Computed values

Within GW (G₀W₀@HSE06), FeSi-type RuGe (remark: doubtful) is found to have a theoretical Eg^dir of 0.634 eV. As measured, RuGe (P213) has a band gap of 0.15 eV (B20 cubic, ceramic, electrical resistivity).